DFT results

| Formula | Space group | Case | expt. | Functional | Result |
|---|---|---|---|---|---|
| Cs2MgH4 | I4/mmm | (100)-plane biaxial strain: -1.2% | unstrained Cs2MgH4 (Pnma): volume = 23.59 Å³/atom (diffraction) | PBEsol+D3 | volume 18 Å³/atom |
| BaEu4Li | P4/mmm | - | - | r²SCAN | formation energy 0.0 eV/atom |